Crystal	Space group	System	Functional	Atomic volume [Å^3/atom]	experiment
cubic La3AlO	Pm-3m	-	r2SCAN+rVV10	25	-
orthorhombic Fe2Rh3Sn	Cmmm	-	r2SCAN	14	-
tetragonal Li3Pd4Be16Al	I-42m	-	r2SCAN	10	-
monoclinic Ba2Mg3F10	C2/m	-	r2SCAN	13	-
rhombohedral LiGa2Al4SnAs7	R3m	-	r2SCAN	24	-
hexagonal V2WSe3S3	P63cm	-	r2SCAN+rVV10	19	-
orthorhombic BiInN2	Pnma	-	r2SCAN+rVV10	17	-
elpasolite Cs2NaScF6	Fm-3m	-	r2SCAN	17	-
monoclinic Lu7BiMo4O24	C2	-	r2SCAN+U	12	-
hexagonal Pa3Ru2RhSn3	P-62m	-	r2SCAN	21	-
pyrochlore Sn2Ta2O7	-	-	r2SCAN	14	volume 13.04 Å³/atom (diffraction)
Ba2Pb2ZrO6	R-3	-	r2SCAN	21	-
tetragonal lithium monosilicide	I41/a	-	r2SCAN	16	volume 15.70 Å³/atom (293 K, diffraction)
trigonal PtAuTe4	P-3m1	spin-restricted	r2SCAN+rVV10	25	-
orthorhombic KAgS	Pnma	-	r2SCAN+rVV10	30	-
Zn2VN3	Cmc21	-	r2SCAN	11	-
monoclinic Cs3MoO4	P21/m	-	r2SCAN+U	25	-
trigonal InGe2Se	P3m1	-	HSE06+D3	25	-
orthorhombic Pd3S	Cmcm	-	r2SCAN	16	-
Re2SeS3	Imm2	-	vdW-DF-cx	18	-
MnHg2In4Sn2	C2/m	-	r2SCAN	26	-
Sn7GeSe16	R-3m	-	r2SCAN	27	-
hexagonal Nb4C3S	P63/mmc	-	r2SCAN	12	-
tetragonal ZnIn6Pb4	I4/mmm	-	r2SCAN	28	-